r2SCAN+rVV10 predicts that lithium calcium silicate (Li2CaSiO4) (space group I-42m) has a bulk elastic modulus of 107 GPa. r2SCAN meta-GGA gives Pd4AuBi (space group C2/m) a bulk elastic modulus of 149 GPa. r2SCAN meta-GGA gives Er2Rh12Ge7 (space group P-6) a bulk elastic modulus of 187 GPa. r2SCAN+U predicts that MgScTi(PO4)3 (space group R3c) has a bulk elastic modulus of 126 GPa. r2SCAN meta-GGA predicts that LiY4Al3 (space group Im-3m) has a bulk elastic modulus of 60 GPa. r2SCAN+rVV10 predicts that CsPd2Sb (space group Pmmn) has a bulk elastic modulus of 37 GPa. r2SCAN+rVV10 gives Ni3CuBe2 (space group P4/mmm) a bulk elastic modulus of 203 GPa. r2SCAN meta-GGA predicts that In4SbS8 (space group Cm) has a bulk elastic modulus of 24 GPa. r2SCAN meta-GGA predicts that ε-Ag3Sn (space group Pmmn) has a bulk elastic modulus of 90 GPa. r2SCAN+rVV10 gives PdSnSe2 (space group Pmn2_1) a bulk elastic modulus of 83 GPa. r2SCAN meta-GGA predicts that FeIr (space group Pm-3m) has a bulk elastic modulus of 256 GPa. r2SCAN meta-GGA predicts that Mg7Pd2Ga2 (space group C2/m) has a bulk elastic modulus of 66 GPa. DFT (PBEsol) gives Ga4BiSb3 (space group P-43m) a bulk elastic modulus of 49 GPa. r2SCAN meta-GGA gives Pu6Tl2C (space group Fm-3m) a bulk elastic modulus of 61 GPa. r2SCAN+rVV10 gives ZnInAsTe (space group Pmn2_1) a bulk elastic modulus of 55 GPa. In the lab, B4C (rhombohedral boron carbide, R-3m) shows a bulk modulus of 233.3 GPa (ceramic, 300 K, resonant ultrasound spectroscopy). r2SCAN meta-GGA predicts that boron carbide (B4C) (space group Cm) has a bulk elastic modulus of 246 GPa.